According to DFT (r2SCAN), Cs2LiLuI6 [Fm-3m] has an atomic volume of 42.5 Å³/atom. At the r2SCAN+U level, Cs13Fe4O17 [P1] shows a density of 4.58 g cm⁻³ and an energy relative to competing phases of 32 meV/atom. When BaFeO3 (Pm-3m) is measured, the saturation moment per atom is 0.7 μB (cubic perovskite, powder, in a saturating field, magnetisation). At the DFT (PBE) level, cubic perovskite BaFeO3 shows a net spin moment of 0.73 μB per atom. According to DFT (r2SCAN), BaRh2Sn2 [P4/nmm] (no spin) has an atomic volume of 23.3 Å³/atom. At the DFT (r2SCAN) level, RbMgSb [P4/nmm] shows a net spin moment of 0.00 μB per atom. At the DFT (PBE) level, HgNiMnO4 [Imma] shows a largest local moment of 2.37 μ_B, a saturation magnetic polarisation Js of 0.14 T, a magnitude of the spin polarisation of the Fermi-level density of states of 62 % and a min(E_non-FM) − EFM of -87 meV per magnetic atom. When MnO2 (β (rutile), P42/mnm) is measured, the Néel temperature is 93 K (helical order). At the r2SCAN+U fit to orders, Monte Carlo level, manganese(IV) oxide [Pnnm] (transition: Néel) shows a T_N (fit to magnetic configurations) of 119 K. According to DFT (r2SCAN), RhAuBi4 [Cm] has a net spin moment of 0.00 μB per atom. At the r2SCAN+rVV10 level, lithium hexathiohypodiphosphate [P-31m] shows a formation energy from the elements of -1.03 eV/atom. According to hybrid DFT (HSE06), SrI2 [Pnma] has a calculated lowest direct bandgap of 4.78 eV. At the hybrid DFT (HSE06) level, Hf3GeO8 [P2/c] shows a net spin moment of 0.00 μB per atom. At the a test of r2SCAN's magnetic order (no splitting calculated) level, LiCuMnSe2 [P2_1/m] shows an average altermagnetic spin splitting (HSE06) of 0.000 eV. According to DFT-LDA, Fe2VAl [Fm-3m] has a density of 7.23 g cm⁻³ and a total DOS at the Fermi energy of 0.08 per eV per atom. According to DFT (r2SCAN), Re3GeAs6 [R-3m] has a density of 10.67 g cm⁻³, an energy relative to competing phases of -37 meV/atom and a cohesive energy (E_coh) of 4.51 eV/atom. At the DFT (r2SCAN) level, WPt [P4/mmm] shows a density of 20.58 g cm⁻³, an energy relative to competing phases of 97 meV/atom, a cohesive energy (E_coh) of 6.99 eV/atom and a total DOS at the Fermi energy of 0.70 per eV per atom. According to PBE with spin-orbit coupling, by independent particles and with the shift to HSE06's gap, at long wavelengths, caesium uranate [I4/mmm] (gap: HSE06, wavelength: 589, thickness: 500) has a n(0) (IPA, with SOC) of 1.94 and a long-wavelength birefringence in the independent-particle approximation with spin-orbit coupling of 0.012.